Simulation summary

At the SevenNet-0 (machine-learned potential) level, CuAgAsO₄ [I-4, No. 82] shows a Voigt–Reuss–Hill shear modulus of 8.91 GPa, a Hill-averaged Young's modulus of 25.06 GPa, an elastic constant C11 of 93.18 GPa, an elastic constant C12 of 90.60 GPa, an elastic constant C13 of 40.39 GPa and an elastic constant C33 of 29.59 GPa.
According to r2SCAN meta-GGA, Al₂SSe₂ [Cc, No. 9] ((010) biaxial strain, ε = -1%) has a static ε_r of 8.2.
At the r²SCAN+D4 level, Zn₂Ag₄CaSr₅ [C2/m, No. 12] (under 8 GPa pressure) shows a V/N of 23.9 Å³/atom.
At the DFT (PBEsol) level, MgAs₂O₆ [P-31m, No. 162] ([11-20] axis strained uniaxially by -1.6%) shows a wavenumber of the lowest-lying optical phonon at the Brillouin zone centre (negative if imaginary) of 189.3 1/cm.
According to PET-MAD-S 1.6 (machine-learned potential), RbKSb2F8 [C2] has a V/N of 18.5 Å³/atom.
At the r²SCAN+D3(BJ)-ATM level, ZnCuAgSr [R3m, No. 160] shows a formation energy from the elements of -0.14 eV/atom.
At the HSE06 hybrid DFT level, Si [P2₁/m, No. 11] (under 6 GPa pressure) shows a calculated electronic band gap of 0.75 eV. In experiments on Si (crystalline, Fd-3m) at ambient pressure, the band gap is 1.1 eV.
According to DFT (PBEsol), V₂Ca₂O₇ [P-1, No. 2] ((001) biaxial strain, ε = +2%) has a V/N of 13.3 Å³/atom.
At the rev-vdW-DF2 level, CdI2-type NiO₂ ([1-100] axis strained uniaxially by +0.75%) (remark: without LO-TO splitting) shows an ω_max(Γ) of 631 1/cm.
At the PBEsol+D3 level, GaMg₂LiS₄ [I-42m, No. 121] shows a calculated lowest direct band-gap energy E_dir of 3.077 eV.
At the HSE06 hybrid DFT level, Al₃Ga₂P₅ [I-4m2, No. 119] (under 3 GPa pressure) (remark: without LO-TO splitting) shows an ω_max(Γ) of 496 1/cm.
At the r2SCAN meta-GGA level, CrTi₅ [P4/mmm, No. 123] shows a density of states within about 0.2 eV of the Fermi energy of 1.639 states/eV per atom.
At the DFT (PBEsol) level, InIr₂Mg [Fm-3m, No. 225] (remark: without LO-TO splitting) shows an ω_max(Γ) of 304 1/cm.
According to r2SCAN meta-GGA, Nb₃TaAs₄ [C2, No. 5] has a mean separation ⟨d⟩ between tantalum and its 6 closest neighbors of 2.623 Å and a mean separation ⟨d⟩ between niobium and its 6 closest neighbors of 2.626 Å.
At the DFT (PBEsol) level, GaInZr₆ [Pm-3, No. 200] shows a density of states within about 0.2 eV of the Fermi energy of 1.159 states/eV per atom, a Voigt–Reuss–Hill shear modulus of 53.57 GPa, a Hill-averaged Young's modulus of 137.8 GPa, an elastic constant C11 of 201.9 GPa, an elastic constant C12 of 59.73 GPa and an elastic constant C44 of 44.28 GPa.
According to SCAN, PdBaGe₃ [I4mm, No. 107] (under 0.5 GPa pressure) has a V/N of 21.4 Å³/atom.
According to DFT (PBEsol), Mo₂V₃ [I4/mmm, No. 139] (at the lattice parameters of Ti₃Mo₂) has a basal-plane ρ_e-ph at 300 K of 16.62 micro-ohm cm, a ρ_ph(300 K) along c of 24.70 micro-ohm cm, an electron-phonon coupling constant λ of 0.674 and an electron mean free path (EMFP) at 300 K of 4.124 nm.
According to r²SCAN+D3(BJ)-ATM, PdCsO₆Br [P312, No. 149] has a calculated lowest direct band-gap energy E_dir of 1.920 eV.
At the MACE-MPA-0 (machine-learned potential) level, Ba₂As [I4/mmm, No. 139] ((100) biaxial strain, ε = -1.5%) (remark: without LO-TO splitting) shows an ω_max(Γ) of 126 1/cm.
According to r2SCAN meta-GGA, CsBrCl₂ [R-3m, No. 166] has a Debye temperature from elastic constants of 144.2 K.
According to HSE06 hybrid DFT, Cd₅MgS₂Te₄ [P3m1, No. 156] has a calculated lowest direct band-gap energy E_dir of 1.072 eV.
At the HSE06 hybrid DFT level, AlGaN₂ [R3m, No. 160] shows a ρ of 4.756 g/cm^3, an average distance from each atom to its closest neighbor of 1.906 Å, an a-axis lattice constant of 3.134 Å, a unit-cell parameter c of 30.71 Å and an average distance from the N site to its 4 nearest neighbors of 1.919 Å.
At the HSE06+D3(BJ) level, GaHgBr₄ [P-1, No. 2] (under 6 GPa pressure) shows a calculated lowest direct band-gap energy E_dir of 3.326 eV.
According to PET-OMat-S (machine-learned potential), AlNb₂Sc [P4/mmm, No. 123] has a Voigt–Reuss–Hill shear modulus of 28.25 GPa, a Hill-averaged Young's modulus of 78.38 GPa, an elastic constant C11 of 131.4 GPa, an elastic constant C12 of 130.2 GPa, an elastic constant C13 of 89.52 GPa and an elastic constant C33 of 159.5 GPa.
At the BEEF-vdW level, ZnLiPd₆Pt₄ [I4/mmm, No. 139] shows a V/N of 15.2 Å³/atom.
According to SCAN+rVV10, Sr₂OI₂ [Ibam, No. 72] ((100) biaxial strain, ε = +2%) has a strain energy of 3.266 meV per atom and a mean in-plane normal stress in the tension-positive convention of 0.826 GPa.
At the SevenNet-0 (machine-learned potential) level, OsSc₂In₃ [P4/mmm, No. 123] (remark: doubtful: the cell is unstable against strain in DFT) shows an elastic constant C44 of 6.18 GPa, a Poisson's ratio (Hill) of 0.416, a polycrystalline longitudinal sound velocity of 3.137 km s⁻¹, a transverse wave speed c_T in a polycrystalline solid of 1.190 km s⁻¹ and a Debye temperature from elastic constants of 143.4 K.
According to DFT (PBEsol), Ca2MgO3 [P-3m1] has a CBM effective mass of 0.66 m0.
According to DFT (PBEsol), BeCdSSe [P3m1, No. 156] (remark: without LO-TO splitting) has an ω_max(Γ) of 604 1/cm.
At the MACE-MPA-0 (machine-learned potential) level, NbInMg₂O₆ [R3, No. 146] shows a Voigt–Reuss–Hill shear modulus of 71.81 GPa, a Hill-averaged Young's modulus of 185.9 GPa, an elastic constant C11 of 263.7 GPa, an elastic constant C12 of 112.7 GPa, an elastic constant C13 of 92.63 GPa and an elastic constant C33 of 238.7 GPa.
According to r2SCAN meta-GGA, Cu2Sb-type AlMnGe [P4/nmm, No. 129] ([001] axis strained uniaxially by -2%) has a V/N of 14.7 Å³/atom. Measurements on unstrained AlMnGe (P4/nmm) find a volume of 15.15 Å³/atom (diffraction).
According to MACE-MPA-0 (machine-learned potential), CuAg [Pm-3m, No. 221] has a V/N of 15.1 Å³/atom.